Calculated properties

At the DFT (PBE) level, ordered SnS0.5Se0.5 in R-3m, No. 166 shows a volume of 26.4 Å³ per atom.

According to MACE-MPA-0 (machine-learned potential), ordered Sc0.8In0.2N in R-3m, No. 166 has a volume of 11.8 Å³ per atom.

At the PET-OMat-S (machine-learned potential) level, wurtzite cadmium sulfide shows a volume of 26.2 Å³ per atom. As measured, it has a volume of 25.12 Å³/atom (diffraction).

According to RPBE, emplectite CuBiS2 (biaxially strained by +1.2% in the (001) plane) has a volume of 24.3 Å³ per atom. In the lab, unstrained CuBiS2 (Pnma) shows a volume of 21.81 Å³/atom (diffraction).

At the MACE-MPA-0 (machine-learned potential) level, ordered Ge0.5Sn0.5S0.5Te0.5 in P4/mmm, No. 123 (under 2 GPa) shows a volume of 25.4 Å³ per atom.

According to MACE-MPA-0 (machine-learned potential), ZrNbWC3 in P3m1 has a volume of 11.5 Å³ per atom.

At the DFT (PBE) level, Cd1 Hf1 Mo1 O6 in P312, No. 149 shows a volume of 13.2 Å³ per atom.

At the SevenNet-l3i5 (machine-learned potential) level, Cd1 Cr1 S1 Te1 in P3m1, No. 156 (remark: doubtful: it relaxed to a cell whose proportions differ from the given one's by over 8%) shows a volume of 22.0 Å³ per atom.

According to vdW-DF-cx, Pd1 Ru1 Sn8 in I-4c2, No. 120 has a volume of 23.9 Å³ per atom.

At the PET-MAD-S 1.6 (machine-learned potential) level, Ag1 In1 Se4 Zn2 in Pm, No. 6 (biaxially strained by -3.6% in the (001) plane) shows a volume of 24.5 Å³ per atom.

According to DFT (LDA), Bi3 Hg1 in Pm-3m, No. 221 has a volume of 28.1 Å³ per atom.

At the PBE+D3(BJ) level, Hg1 Mg2 Se1 Te2 in P3m1, No. 156 shows a volume of 31.7 Å³ per atom.

According to rSCAN, P-Ti3AlC has a volume of 14.5 Å³ per atom.

According to DFT (r2SCAN), platinum silicide (PtSi) in F-43m, No. 216 has a volume of 19.5 Å³ per atom. Experimentally, PtSi (Pnma) has a volume of 14.79 Å³/atom (diffraction).

At the PBE+D3 level, ordered Cd0.5Zn0.5Te in P3m1, No. 156 shows a volume of 31.8 Å³ per atom.

At the PET-OMat-S (machine-learned potential) level, Ga1 Mn6 N2 Zn1 in Fm-3m, No. 225 shows a volume of 10.9 Å³ per atom.

According to DFT (PBE), Fe3 Sn1 in Pm-3m, No. 221 has a volume of 13.8 Å³ per atom. Experimentally, Fe3 Sn1 (P63/mmc) has a volume of 13.98 Å³/atom (diffraction).

According to rev-vdW-DF2, As2 C1 Ge1 Se5 in P3m1, No. 156 has a volume of 20.6 Å³ per atom.

At the DFT (PBEsol) level, ordered Hf0.5Ti0.5S2 in I-4m2, No. 119 (under 5 GPa) shows a volume of 19.1 Å³ per atom.

According to PET-OMat-S+D3(BJ) (machine-learned potential), ordered In0.5Ga0.5As0.25Sb0.75 in Cm, No. 8 has a volume of 30.2 Å³ per atom.

According to r2SCAN+rVV10, Ce1 O1 P1 Ru1 in P4/nmm, No. 129 (under 20 GPa) (remark: doubtful) has a volume of 14.1 Å³ per atom.

At the DFT (r2SCAN) level, ordered Cd0.5Zn0.5S in P3m1, No. 156 (P3m1 ordering, 38% unlike pairs) shows a volume of 22.4 Å³ per atom.

According to DFT (PBEsol), Sr2SnZrO6 in P4/mmm has a volume of 13.7 Å³ per atom.

At the PET-OMAD-S (machine-learned potential) level, Pd1 Pt1 Si2 in Pmn21, No. 31 (-4.5% strain applied along the [100] axis) shows a volume of 14.6 Å³ per atom.